Simulation summary

WC predicts that Sn2Ge5Te7 [C2/m] has a formation energy of -0.2 eV/atom.

DFT (LDA) gives Cu [Fm-3m] an elastic constant C44 of 115.5 GPa, a Poisson's ratio (Hill average) of 0.342, a longitudinal speed of sound in a polycrystal of 5.543 km/s, a transverse speed of sound in a polycrystal of 2.714 km/s and an elastic Debye temperature of 409.4 K. When Cu (Fm-3m) is measured, the C44 is 75.4 GPa (fcc), the Poisson's ratio is 0.34 (fcc, 298 K), the longitudinal speed of sound is 5.01 km/s (approximate), the transverse speed of sound is 2.3 km/s (rolled) and the Debye temperature is 342 K (from elastic constants).

DFT (PBE) predicts that GaAlO3 [R-3c] has a theoretical smallest direct gap of 3.082 eV. In experiments on GaAlO3 (alloy, R-3c), the band gap is 6.45 eV (film, XPS energy-loss onset).

SevenNet-0 (machine-learned potential) predicts that CoAgCu6 [P4/mmm] (under biaxial strain of -3% in the (001) plane, other dimensions fixed) has an energy relative to the unstrained cell of 21.73 meV/atom and a mean in-plane stress, positive in tension of -10.26 GPa.

DFT (PBE) gives Cs2SnCdI6 [P4/m] (under biaxial strain of +1.5% in the (100) plane, other dimensions fixed) a mean distance to the nearest neighbour of 3.274 Å, a shortest distance from Sn to its first shell of neighbours of 3.183 Å and a longest distance from Sn to its first shell of neighbours of 3.224 Å.

r2SCAN+SOC gives InAlC [F-43m] a theoretical band gap of 0.0 eV.

DFT (PBE) predicts that Ti2Ag [I4/mmm] (+2% biaxial strain in the (001) plane, other dimensions held) has a theoretical band gap of 0.0 eV.

DFT (LDA) gives AlSiGeNbO8 [I-4m2] a formation energy of -2.7 eV/atom.